{"formula": "chalcopyrite MgSiAs2", "sg": "I-42d", "xc": "PET-OMat-S (machine-learned potential)", "remark": "without LO-TO splitting", "highest Γ-point phonon frequency [cm-1]": 377}
{"formula": "rutile MgF2", "sg": "P42/mnm", "case": "-1.2% biaxial strain in the (001) plane", "xc": "DFT (PBEsol)", "remark": "without LO-TO splitting", "highest Γ-point phonon frequency [cm-1]": 516, "observed": "unstrained MgF2 (P42/mnm): highest zone-centre phonon = 515 cm⁻¹ (polarized Raman scattering at room temperature)"}
{"formula": "ordered Sc0.8Al0.2N", "sg": "I4/mmm", "case": "at 5 GPa", "xc": "r2SCAN meta-GGA", "remark": "without LO-TO splitting", "highest Γ-point phonon frequency [cm-1]": 808}
{"formula": "CdBr2", "case": "nanosheet", "xc": "DFT (PBEsol)", "remark": "without LO-TO splitting", "highest Γ-point phonon frequency [cm-1]": 178}
{"formula": "Ba4Ta2O9", "sg": "P63/m", "case": "ε_biax = +1.2% in the (0001) plane", "xc": "PET-OMAD-S (machine-learned potential)", "remark": "without LO-TO splitting", "highest Γ-point phonon frequency [cm-1]": 768}
{"formula": "HfSSe", "case": "nanosheet, biaxial in-plane strain ε = +0.75%", "xc": "PET-MAD-S 1.6 (machine-learned potential)", "remark": "without LO-TO splitting", "highest Γ-point phonon frequency [cm-1]": 299}
{"formula": "Cr3Mo3CN5", "sg": "P3m1", "xc": "MACE-MPA-0 (machine-learned potential)", "remark": "without LO-TO splitting", "highest Γ-point phonon frequency [cm-1]": 560}
{"formula": "GaB3N3As", "sg": "Pmm2", "xc": "PBE+D3(BJ)", "remark": "without LO-TO splitting", "highest Γ-point phonon frequency [cm-1]": 1298}
{"formula": "TaTe2", "case": "sheet", "xc": "PET-OMat-S (machine-learned potential)", "remark": "without LO-TO splitting", "highest Γ-point phonon frequency [cm-1]": 204}
{"formula": "CuI", "case": "sheet", "xc": "DFT (PBEsol)", "remark": "without LO-TO splitting", "highest Γ-point phonon frequency [cm-1]": 179}
{"formula": "GaBP2", "sg": "P3m1", "case": "ε_biax = +2% in the (0001) plane", "xc": "DFT (PBEsol)", "remark": "without LO-TO splitting", "highest Γ-point phonon frequency [cm-1]": 701}
{"formula": "Pb2GaBiO6", "sg": "P4/mmm", "xc": "PET-OMat-S (machine-learned potential)", "remark": "without LO-TO splitting", "highest Γ-point phonon frequency [cm-1]": 683}